According to GGA-PBE, lanthanum aluminate (P3m1) has a calculated smallest direct gap of 2.515 eV. In the lab, LaAlO3 (R-3c) shows a band gap of 5.6 eV (single crystal, optical measurement).